PET-OMat-S (machine-learned potential) gives a sheet of WS2 (+3.2% in-plane uniaxial strain perpendicular to the shortest lattice vector) (remark: without LO-TO splitting) a top optical phonon of 421 cm-1.
DFT (PBE) predicts that BaCuSnO4 (I4mm) (at 8 GPa) (remark: doubtful) has a density of states within about 0.2 eV of the Fermi level of 0.125 states/eV per atom.
DFT-LDA gives hexagonal Li2SeO (#186) a density of 3.627 g/cm³, a mean distance to the nearest neighbour of 2.102 Å, a lattice constant a of 3.612 Å, a lattice constant c of 8.820 Å and a mean distance from the Se site to its first shell of neighbours of 1.935 Å.
LAK gives hexagonal Ba2Sn2Se3Te3 (#187) (under 2 GPa pressure) (remark: doubtful) a density of states within about 0.2 eV of the Fermi level of 0.419 states/eV per atom.
r2SCAN meta-GGA gives W3MoO12 (I4mm) (-0.8% uniaxial strain along [110]) a lattice constant a of 7.496 Å, a lattice constant c of 7.980 Å, a density of 6.219 g/cm³, a mean distance to the nearest neighbour of 1.818 Å, a shortest distance from Mo to its first shell of neighbours of 1.720 Å and a longest distance from Mo to its first shell of neighbours of 1.892 Å.
r2SCAN meta-GGA gives PtNi7Ge2Si6 (Pm) (+2.4% biaxial strain in the (010) plane) a density of states within about 0.4 eV of the Fermi level of 0.294 states/eV per atom.
revPBE predicts that TiSnO4 (Pnc2) (remark: doubtful: it includes the strain energy of another functional's geometry) has an energy of formation of -2.12 eV/atom.
DFT (PBE) predicts that a sheet of ZrSn3S7Se has an ionization energy of 6.52 eV.
DFT (PBEsol) gives tetragonal Sr2RuTaO6 (#123) (+0.75% axial strain in the [110] direction) a density of states within about 0.2 eV of the Fermi level of 0.269 states/eV per atom, a spin polarisation near the Fermi level of -34.18 %, a largest spin moment on one atom of 0.591 μB, an energy relative to the unstrained cell of 0.428 meV/atom and a uniaxial stress, positive in tension of 1.573 GPa.
DFT (PBE) gives rhombohedral CrMoC2 (#166) (under 9 GPa pressure) a lattice constant a of 3.006 Å, a lattice constant c of 14.32 Å, a density of 7.646 g/cm³, a mean distance to the nearest neighbour of 2.084 Å and a mean distance from the Cr site to its 6 nearest neighbours of 2.061 Å.
MACE-MPA-0 (machine-learned potential) predicts that tetragonal WGe2 (#139) has a volume of 15.5 Å³/atom.
DFT (PBEsol) predicts that FeB-type TiSi (#62) (-2.4% biaxial strain parallel to (100)) has a density of states within about 0.2 eV of the Fermi level of 0.326 states/eV per atom.
revPBE+D3(BJ) predicts that CaHBr (P4/nmm) (+2% biaxial strain in the (001) plane) has an energy relative to the unstrained cell of 2.519 meV/atom and a mean in-plane stress, positive in tension of 1.115 GPa.
HSE06 hybrid DFT predicts that SnSiC2 (P63mc) (P3m1 order with 50% unlike pairs) has a calculated band gap of 2.43 eV.
r2SCAN meta-GGA gives monoclinic SeVO4F (#15) a net moment of 0.29 μB/atom.
MACE-MPA-0 (machine-learned potential) gives monoclinic Hf2TaNbC4 (#12) (-3% biaxial strain parallel to (001)) a volume of 11.3 Å³/atom.
DFT (PBE) gives rhombohedral Sc5Al2N7 (#166) (+1% axial strain in the [0001] direction) a lattice constant a of 3.114 Å, a lattice constant c of 53.68 Å, a density of 4.164 g/cm³, a mean distance to the nearest neighbour of 2.191 Å, a shortest distance from Sc to its first shell of neighbours of 2.237 Å and a longest distance from Sc to its first shell of neighbours of 2.238 Å.
GFN1-xTB (tight binding) gives TiO2-II (#60) (remark: without LO-TO splitting) a top optical phonon of 706 cm-1. Experiment gives TiO2 (rutile, P42/mnm) a highest zone-centre phonon of 826 cm⁻¹ (Raman-active B2g mode).
GW (G0W0@LDA) gives rock-salt PbSe (Fm-3m) (-1% biaxial strain in the (111) plane) a calculated smallest direct gap of 0.485 eV. In experiments on unstrained PbSe (rocksalt, Fm-3m), the smallest direct gap is 0.29 eV (300 K).
r2SCAN meta-GGA predicts that trigonal ordered W0.375Mo0.625N (#164) (-2% axial strain in the [1-100] direction) has a density of states within about 0.4 eV of the Fermi level of 0.347 states/eV per atom, an energy relative to the unstrained cell of 7.348 meV/atom and a uniaxial stress, positive in tension of -11.54 GPa.
HSE06 hybrid DFT predicts that monoclinic K3GaSe3 (#14) has a calculated band gap of 3.02 eV.
PBEsol+D3(BJ) gives orthorhombic In2AlN3 (#36) (under 5 GPa pressure) a volume of 13.1 Å³/atom.
HSE06 hybrid DFT gives monoclinic ordered ZrI1.5Br1.5 (#6) (under 1.5 GPa pressure) a calculated band gap of 0.00 eV.
DFT-LDA predicts that cubic PbZrO3 (Pmmm initial structure) (remark: doubtful: it includes the strain energy of another functional's geometry) has an energy of formation of -2.82 eV/atom.
r2SCAN meta-GGA predicts that rock-salt SnSe (#225) (-0.8% biaxial strain parallel to (001)) has a volume of 26.8 Å³/atom. Measurements on unstrained SnSe (Fm-3m) find a volume of 27.27 Å³/atom (diffraction).
DFT (PBE) gives hexagonal HfMn6Sn6 (#191) (remark: doubtful: it includes the strain energy of another functional's geometry) an energy of formation of -0.05 eV/atom.
r2SCAN meta-GGA gives delafossite CuTaN2 (+1.6% biaxial strain parallel to (10-10)) a lattice constant a of 3.134 Å, a lattice constant c of 17.71 Å, a density of 8.900 g/cm³, a mean distance to the nearest neighbour of 1.936 Å, a shortest distance from Ta to its first shell of neighbours of 2.099 Å and a longest distance from Ta to its first shell of neighbours of 2.119 Å. Measurements on unstrained CuTaN2 (R-3m) find a = 3.136, c = 17.438 Å (powder).
DFT (PBE) predicts that L12 AuCu3 (#221) has a Poisson's ratio (Hill average) of 0.352, a longitudinal speed of sound in a polycrystal of 4.123 km/s, a transverse speed of sound in a polycrystal of 1.968 km/s and an elastic Debye temperature of 276.6 K. Measurements on it find a Debye temperature of 284 K.
DFT (PBE) predicts that trigonal Cu2NBr (#156) has a volume of 16.7 Å³/atom.
PET-OMat-S (machine-learned potential) gives AgAu2In3 (P3m1) (remark: doubtful: it relaxed to a cell whose proportions differ from the given one's by over 8%) an energy of formation of -0.04 eV/atom.
vdW-DF-C09 predicts that rhombohedral Fe3In2 (#166) has a net moment of 1.17 μB/atom.
DFT (PBE) predicts that tetragonal ordered Cd0.2Zn0.8Se (#119) (-2% axial strain in the [001] direction) has an energy relative to the unstrained cell of 1.304 meV/atom and a uniaxial stress, positive in tension of -0.805 GPa.